1. SnGe3Si2N8 in Pm, #6, (001) plane strained biaxially by +1%: hybrid DFT (HSE06) computed E_gap 3.4 eV
2. SrSi6N8 in Imm2, #44, -3% [001] uniaxial strain: DFT (r2SCAN) longest center-to-vertex distance in the Si coordination polyhedron 1.757 Å, average lateral strain 0.571 %
3. zinc blende CdTe in F-43m, #216, +2% (111) biaxial strain, out-of-plane dimension fixed: DFT-PBE (remark: doubtful) ΔE vs. the undeformed cell 6.378 meV atom⁻¹
4. Sn2GaAgO6 in R3, #146: DFT-PBEsol (remark: doubtful) density of states within about 0.2 eV of the Fermi energy 0.050 states/eV per atom
5. AlIn3NSb3 in Pmm2, #25: SCAN computed E_gap 0.0 eV
6. NiPtMnRu in Pmmm, #47: vdW-DF-cx mean atomic volume 13 Å^3/atom
7. Sn4Ag4LaGd in P4mm, #99, (110) plane strained biaxially by +2%: DFT-PBEsol total magnetic moment per atom 0.7 μB per atom
8. SnO2 in P6222: hybrid DFT (HSE06) computed minimum direct band gap 3.788 eV; vs experiment: SnO2 (P42/mnm): band gap = 3.6 eV (300 K, optical)
9. Bi2Ag3SbSe6 in P-3m1, #164: PET-MAD-S 1.6 (machine-learned potential) formation enthalpy -0.3 eV per atom
10. PtIrSi2 in Pmn21, -1% biaxial strain in the (001) plane: DFT-PBEsol lattice parameter a 3.508 Å, cell length b 5.373 Å, unit-cell parameter c 6.086 Å, D_calc 12.84 g/cm^3, nearest-neighbor distance averaged over all atoms 2.400 Å, min. Pt–1NN distance 2.397 Å
11. rutile MgF2, (001) plane strained biaxially by +2%: HSE06@PBE computed minimum direct band gap 8.975 eV; vs experiment: unstrained MgF2 (P42/mnm): band gap = 12.0 eV
12. Mn2IrBa3O9 in R3m, #160: rSCAN (remark: doubtful) density of states within about 0.4 eV of the Fermi energy 0.254 states/eV per atom, spin polarisation near the Fermi level -69.63 %
13. TiO2 in P3121, +0.5% uniaxial strain along [0001]: DFT (LDA) (remark: doubtful) reciprocal of the direction-averaged inverse hole effective mass 1.609 m_0; vs experiment: unstrained TiO2 (anatase, I41/amd): hole mass = 0.8 m_e
14. PdPtK4C4 in P-3m1, #164: HSE06@PBE computed minimum direct band gap 2.120 eV
15. corundum-type V2O3 in R-3c: PBE+D2 (remark: doubtful) density of states within about 0.2 eV of the Fermi energy 0.352 states/eV per atom, spin polarisation near the Fermi level 40.16 %
16. w-BN in P63mc: HSE06+D4 computed E_gap 6.6 eV; vs experiment: BN (h-BN, P63/mmc): band gap = 5.97 eV (approximate)
17. AlGaAs2 in P3m1, #156, (0001) plane strained biaxially by +1%: SevenNet-0+D3(BJ) (machine-learned potential) ΔE vs. the undeformed cell 1.881 meV atom⁻¹, mean in-plane stress (negative in compression) 1.298 GPa
18. Sb2Ge2S5, sheet: vdW-DF electron affinity (EA) 4.9 eV
19. 2H delafossite InCuO2: DFT-PBEsol minimum optical phonon frequency ω_min at the Γ point (imaginary modes negative) 35.64 cm⁻¹
20. cubic PbHfO3 in Pm-3m, at 6 GPa: PET-OMAD-S (machine-learned potential) mean atomic volume 13 Å^3/atom; vs experiment: PbHfO3 (Pbam) at ambient pressure: volume = 14.10 Å³/atom (100 K, diffraction)
21. Rb2S3 in Cmc2_1, #36, lattice parameters set to Cs2S3 values: rSCAN computed minimum direct band gap 1.629 eV
22. orthorhombic GeS in Pnma, #62, (100) plane strained biaxially by -0.5%: rev-vdW-DF2 reciprocal of the direction-averaged inverse hole effective mass 0.485 m_0, ΔE vs. the undeformed cell 0.451 meV atom⁻¹, mean in-plane stress (negative in compression) -0.540 GPa; vs experiment: unstrained GeS (orthorhombic layered, Pnma): hole mass = 1.59 m_e (along b, 77 K, ARPES)
23. rock salt CsF in Fm-3m, #225: DFT-PBEsol mean atomic volume 26 Å^3/atom; vs experiment: volume = 27.11 Å³/atom (diffraction)
24. SnHfGe2O8 in Cmm2, #35: DFT-PBEsol lattice parameter a 6.498 Å, cell length b 6.537 Å, unit-cell parameter c 6.124 Å, D_calc 7.281 g/cm^3, nearest-neighbor distance averaged over all atoms 1.930 Å, min. O–1NN distance 1.899 Å
25. Cu2ZnSnS3Se in P1, +1.2% uniaxial strain along [010]: PBE0 computed E_gap 1.9 eV
26. GeScSbTe4 in R3m, #160, (0001) plane strained biaxially by -1.6%: rev-vdW-DF2 ΔE vs. the undeformed cell 3.650 meV atom⁻¹, mean in-plane stress (negative in compression) -1.188 GPa
27. PbGeTi2O6 in P4/mmm, #123: DFT-PBEsol formation enthalpy -2.2 eV per atom
28. alpha-Sn in Fd-3m, #227: DFT (r2SCAN) density of states within about 0.2 eV of the Fermi energy 0.024 states/eV per atom
29. Mg2Hf3O8 in P63mc: RPBE computed minimum direct band gap 4.758 eV
30. LuYO3 in R-3, #148, external pressure of 4.5 GPa: DFT-PBEsol lattice parameter a 5.623 Å, unit-cell parameter c 14.57 Å, D_calc 7.789 g/cm^3, nearest-neighbor distance averaged over all atoms 2.157 Å, average Lu-site bond length (6 nearest neighbors) 2.196 Å
31. SnPb5O6, isolated sheet: DFT (r2SCAN) (remark: doubtful) electron affinity (EA) 1.7 eV
32. MnCoPtNi in Pmmm: DFT (LDA) total magnetic moment per atom 1.2 μB per atom